DFT results

InPO4 [I41/amd, #141] by TASK → mean electron effective mass 0.41 electron masses
D019 MoRh3 [P63/mmc] by OFR2 (remark: doubtful: it includes the strain energy of another functional's geometry) → formation energy -0.26 eV per atom
Zn4SnSiO8 [I-4, #82] by SevenNet-0 (machine-learned potential) → volume 12.9 Å³ per atom
Y2In2AlN5 [R-3m, #166], [0001], [11-20] shear strain component = +3% by vdW-DF → calculated smallest direct gap 1.674 eV
TiTaWAl [Imm2, #44] by PBEsol → calculated band gap 0.00 eV
KAuC2 [P42/mmc, #131], -1.2% (001) biaxial strain by WC → volume 24.3 Å³ per atom
YZn2Ge [P4/mmm, #123], +2.4% (001) biaxial strain by r2SCAN (remark: without LO-TO splitting) → highest zone-center phonon frequency 203 cm⁻¹
Sc2InAlN4 [Pm, #6], uniaxial strain ε = -1% along [010] by PBEsol → volume 13.3 Å³ per atom
Ta2GaC [R-3m, #166] by r²SCAN+D3(BJ) → formation energy -0.50 eV per atom
W3Nb2MoRu3Ni3 [P-1] by PBEsol → transverse speed of sound in a polycrystal 2.975 km/s, elastic Debye temperature 411.9 K
CaZnGa3 [I-4m2, #119] by HSE06 → density of states within about 0.2 eV of the Fermi level 0.168 states/eV per atom
TiTaW2Mo4 [P4/mmm, #123] by HSE06 → density of states within about 0.2 eV of the Fermi level 0.483 states/eV per atom
Cs2PtF6 [Fm-3m] by SCAN → volume 20.3 Å³ per atom
Zn3CoN [P4/mmm], -2% uniaxial strain along [001] by r2SCAN → volume 12.4 Å³ per atom
CaFe2O4-type SrIn2O4, +0.8% (001) biaxial strain by PBE0 → calculated band gap 4.10 eV [observed: unstrained SrIn2O4 (orthorhombic, Pnma): band gap 3.67 eV (powder, diffuse reflectance)]
MgCd2WO6 [R3, #146], [0001], [11-20] shear strain component = +3% by rSCAN → calculated smallest direct gap 3.054 eV
InTiAl2Sb4 [I-4, #82] by r2SCAN (remark: doubtful: the run may have ended in a false, metastable or unconverged electronic or spin state) → density of states within about 0.2 eV of the Fermi level 0.278 states/eV per atom, spin polarisation near the Fermi level 99.99 %, largest spin moment on one atom 0.955 μB
V2WTi [Fm-3m, #225], pressurized to 3 GPa by r2SCAN (remark: without LO-TO splitting) → highest zone-center phonon frequency 262 cm⁻¹
Zr2Ti3Al [R-3m, #166] by r²SCAN+SOC → formation energy -0.09 eV per atom
Li3HF2 [Immm, #71] by EV93 → mean electronic relative permittivity 2.331, long-wavelength refractive index (mean over directions) 1.527
YScSbAsO8 [I-4m2, #119] by PBEsol → elastic constant C44 61.12 GPa, highest zone-centre vibration of the computed cell 871.0 cm⁻¹, energy of mixing from YScAs2O8 and YScSb2O8 in the I-4m2 structure -7.672 meV/atom, Poisson's ratio (Hill average) 0.328, longitudinal speed of sound in a polycrystal 6.715 km/s, transverse speed of sound in a polycrystal 3.399 km/s
Al3GaP2Bi2 [C2, #5] by PBEsol → formation energy -0.17 eV per atom
ScInAl2O6 [P-3m1] by r2SCAN → formation energy -3.10 eV per atom
NaCl-type BaO by r²SCAN-L → calculated smallest direct gap 2.165 eV [observed: smallest direct gap 3.98 eV (NaCl type, single crystal, 2 K, direct gap at X point)]
Nb2VC3 [P-3m1, #164] by HSE06 → bulk modulus 331 GPa
MgScIrPt [P4mm, #99] by HSE06 (remark: doubtful) → mean Fermi velocity 4.484 10⁵ m/s
ordered Zr0.5Ti0.5As [P-3m1, #164] by r²SCAN-L → density of states within about 0.2 eV of the Fermi level 0.761 states/eV per atom
Na4GaI3Cl2 [Cm, #8] by PET-MAD-S 1.6 (machine-learned potential) → transverse speed of sound in a polycrystal 1.725 km/s, elastic Debye temperature 184.9 K
Ca2AgSb [Fm-3m, #225] by PBEsol → shear modulus (Hill average) 27.86 GPa, Young's modulus (Hill average) 69.52 GPa, elastic constant C11 81.79 GPa, elastic constant C12 28.03 GPa, elastic constant C44 28.53 GPa, Poisson's ratio (Hill average) 0.248
Ga2SbS4 [I4/m] by SCAN (remark: doubtful: it includes the strain energy of another functional's geometry) → formation energy -0.48 eV per atom
Cu2HgSiS4 [Pc] by vdW-DF-cx → hole mass (harmonic mean over directions) 0.477 m_e
Zr2RhHg [P4/mmm] by r2SCAN (remark: doubtful: it relaxed to a cell whose proportions differ from the given one's by over 8%) → formation energy -0.48 eV per atom